First-principles data

compound, symmetry, system, observed, method, remark, result
CrTe₂, No. 58, -, -, GGA-PBEsol, not the ground state, longest center-to-vertex distance in the Cr coordination polyhedron 2.639 Å
NiSe₂, No. 164, -, NiSe2 (Pa-3): volume = 17.67 Å³/atom (diffraction), r2SCAN+rVV10, -, volume 18.0 A^3/atom
RhTeBr, No. 12, -, -, TPSS, -, theoretical E_g^dir 0.615 eV
BaNa₂GeSSe₃, No. 8, -, -, LMBJ, -, hole conductivity effective mass (directional harmonic mean) 1.318 m_e
CaSbO₃, No. 148, lattice fixed to that of CaBiO₃, -, HSE, -, theoretical E_g 2.30 eV
Pt3Ni3Mg2, Pmmm, -, -, mBEEF, doubtful: it includes the strain energy of another functional's geometry, heat of formation -0.48 eV/atom
MnBO₃, No. 167, -, -, GGA-PBEsol, -, volume 8.9 A^3/atom
huanzalaite (MgWO₄), -, -, -, GGA-PBEsol, -, distance from tungsten to the closest atom in its first coordination shell 1.804 Å; longest center-to-vertex distance in the W coordination polyhedron 2.122 Å
Ir2Co8NiRu, C2, -, -, GGA-PBEsol, -, volume 11.3 A^3/atom
HfSe2, R-3m, -, -, r2SCAN+rVV10, -, volume 25.8 A^3/atom
C₆H₁₁AuCl₂S₃, No. 19, +2% uniaxial strain parallel to [001], -, r2SCAN+D3(BJ), -, conduction-band effective mass 2.44 m_e
BaAgAl₆, No. 123, -, -, GGA-PBEsol, -, DOS within ~0.2 eV of E_F 0.290 states/eV per atom
BaNiO₂, No. 63, "biaxial ε_∥ = +2.4%, (100) plane", -, DFT-LDA, -, conduction-band effective mass 1.32 m_e
AlS₂, No. 2, -, -, HSE12s, -, theoretical E_g 2.54 eV
CoTe, No. 87, -, -, HSE, -, theoretical E_g 0.00 eV
Al₄NbGa₃, No. 139, -, -, r²SCAN, -, DOS within ~0.2 eV of E_F 0.312 states/eV per atom
KOsAlH₆, No. 149, -, -, HSEsol, doubtful, hole conductivity effective mass (directional harmonic mean) 6.177 m_e
WMo₂CrC₄, No. 25, "Pmm2-type order, 22% pairs of dissimilar atoms", -, DFT-LDA, -, DOS within ~0.4 eV of E_F 0.268 states/eV per atom
Al2Ti2O7, C2/c, -, -, GGA-PBEsol, -, theoretical E_g 3.59 eV
BaNdV2O5, P4/mmm, on the lattice of BaNdMn2O5, -, PBEsol+SOC, -, largest local magnetic moment (spin contribution) 2.921 μB; largest absolute orbital contribution to an atom's magnetic moment 1.816 μB
RuNi2Ga, P4/mmm, -, -, r²SCAN, doubtful, softest optical mode frequency at q = 0 (negative if unstable) 117.0 cm^-1
Na₂CdSnSSe₃, No. 8, -, -, GGA-PBEsol, doubtful, ε(0) 8.1
Hf₂SnS₄Se₂, No. 156, -, -, r2SCANh, -, photon energy at which the absorption coefficient reaches 10 μm⁻¹ 2.643 eV; 589 nm reflectivity 27.12 %; n(589 nm) 3.173; k at 589 nm 0.005; n(193 nm) 2.502; k at 193 nm 1.709
AgCN, No. 183, -, "AgCN (R3m): highest zone-centre phonon = 2164 cm⁻¹ (powder, infrared spectroscopy)", PET-MAD-S 1.6+D3(BJ) (machine-learned potential), doubtful: it relaxed to a cell whose proportions differ from the given one's by over 8%; without LO-TO splitting, highest optical phonon frequency at Γ 2247 cm^-1
BaAu₅Zn, No. 119, -, -, HSE, -, theoretical E_g 0.00 eV
Sr4ZnCdPb4O2S12, P-4, -, -, GGA-PBEsol, -, conduction-band effective mass 0.15 m_e
Ca₂MnBiO₆, No. 12, -2.4% uniaxial strain parallel to [010], -, PBEsol+DMFT, -, long-time d-shell moment in the paramagnet (maximum over sites) 3.135 μB; largest instantaneous d-shell moment m_inst 3.336 μB
HfVMoGa4, I-4m2, -, -, r²SCAN, -, heat of formation -0.35 eV/atom
CaHfN₂, No. 141, -, -, GGA-PBEsol, -, Hill-averaged shear modulus G_H 89.37 GPa; Hill-averaged Young's modulus 230.2 GPa; elastic constant C11 386.3 GPa; elastic constant C12 89.97 GPa; elastic constant C13 84.11 GPa; elastic constant C33 342.8 GPa
Zn2CdHg2Se2Te3, P1, P1 order with 59% unlike pairs, -, vdW-DF3-opt1, doubtful: it includes the strain energy of another functional's geometry, ΔE relative to the Cm ordered structure (54% unlike pairs) 0.194 meV atom⁻¹
Zr₂NbMo₃, No. 166, -, -, PET-MAD-S 1.6 (machine-learned potential), -, elastic constant C44 54.00 GPa; Voigt-Reuss-Hill Poisson ratio ν_VRH 0.311; longitudinal sound velocity v_l (polycrystalline) 5.078 km s⁻¹; polycrystalline shear wave velocity 2.660 km s⁻¹; Debye characteristic temperature from elastic data 332.6 K
Au7Cu, I4/mmm, -, -, SevenNet-l3i5 (machine-learned potential), -, elastic constant C44 14.68 GPa; Voigt-Reuss-Hill Poisson ratio ν_VRH 0.448; longitudinal sound velocity v_l (polycrystalline) 3.018 km s⁻¹; polycrystalline shear wave velocity 0.924 km s⁻¹; Debye characteristic temperature from elastic data 121.0 K